First-principles data

| compound | space group | system | functional | calculated energy gap [eV] | experimental value |
|---|---|---|---|---|---|
| rhombohedral BiAg3S2Cl2 | R-3m, no. 166 | - | HSE06 hybrid DFT | 1.36 | - |
| monoclinic Cu2EuTlO4 | P2/m, no. 10 | - | r2SCAN meta-GGA | 0.00 | - |
| triclinic CuFeC2O6 | P-1, no. 2 | - | r2SCANh | 0.80 | - |
| Na3Co2SbO6 | C2/m | - | r2SCAN meta-GGA | 1.14 | - |
| trigonal Gd2CF2 | P-3m1, no. 164 | - | r2SCAN+rVV10 | 1.33 | - |
| monoclinic Mo6Tl5Te8 | Pm, no. 6 | spin-unpolarized | r2SCAN meta-GGA | 0.00 | - |
| hexagonal Hg2NBr | P6_3/mmc, no. 194 | - | HSE06 hybrid DFT | 1.45 | - |
| CaCl2 | Fm-3m | - | DD-RSH-CAM | 8.21 | CaCl2 (Pnnm): band gap 10.5 eV (single crystal, XPS and quantum yield) |
| trigonal ZrMg2Br6 | P-3m1, no. 164 | - | HSE06 hybrid DFT | 0.00 | - |
| tetragonal Ba2C2S | P4/nmm, no. 129 | - | HSE06 hybrid DFT | 2.71 | - |
| monoclinic BaBiO4B | P2_1/m, no. 11 | - | r2SCAN meta-GGA | 4.41 | - |
| orthorhombic WLaN3 | Pna2_1, no. 33 | - | r2SCAN+rVV10 | 0.85 | WLaN3 (R3c): band gap 1.2 eV (powder) |
| Cs2PtAs2 | Cmcm | - | GGA-PBE | 0.00 | - |
| hexagonal SnCoY | P-62m, no. 189 | - | GGA-PBE | 0.00 | - |
| rhombohedral KBF4 | R3m, no. 160 | - | HSE06 hybrid DFT | 10.35 | - |
| trigonal GeSi2O6 | P3_2, no. 145 | - | HSE06 hybrid DFT | 6.51 | - |